First-principles data

wurtzite-stannite ZnAg2SiS4 was studied in DFT (r2SCAN), where its volume equals 21 Å³/atom. Hf4GeC2Bi (P-6m2) was studied in hybrid DFT (HSE06) (remark: doubtful: it includes the strain energy of another functional's geometry), where its formation energy equals -0.8 eV/atom. the AgCaAsO4 (100) surface (I-4, No. 82) (d_slab = 5.6 Å) was studied in DFT-PBEsol, where its mean distance to the nearest neighbour equals 1.842 Å, its distance between the film's outermost nuclei equals 4.756 Å and its shortest distance between two atoms equals 1.688 Å. Within hybrid DFT (HSE06), Ta2W (I4/mmm) is found to have a density of states within about 0.2 eV of the Fermi level of 0.746 states/eV per atom and a mean Fermi velocity of 6.355 10⁵ m/s. P substituting for S (site 3 of 4) in W2MoVS8 (Imm2) (1 in 16) was studied in r2SCAN+D3(BJ), where its lattice constant a equals 3.180 Å, its lattice constant b equals 24.04 Å, its lattice constant c equals 5.515 Å, its mean distance from the doped site to its 3 nearest neighbours equals 2.408 Å and its change in volume per atom equals -0.493 %. The point defect Ni_Cu in copper germanide (Cu3Ge) (P63/mmc, No. 194) (1 of 18 replaced) was studied in DFT (r2SCAN), where its lattice constant a equals 5.211 Å, its lattice constant c equals 4.175 Å, its mean distance from the doped site to its 12 nearest neighbours equals 2.575 Å and its change in volume per atom equals -0.684 %. Within DFT-PBEsol, delta-WN (P-6m2) is found to have a volume of 10 Å³/atom. When it is measured, the volume is 10.23 Å³/atom (diffraction). The point defect La_U in L12 Tl3U (1 of 8 replaced) was studied in hybrid DFT (HSE06), where its density of states within about 0.4 eV of the Fermi level equals 0.397 states/eV per atom, its spin polarisation near the Fermi level equals 3.94 %, its net spin moment of the cell equals 3.344 μB and its largest spin moment on one atom equals 2.838 μB.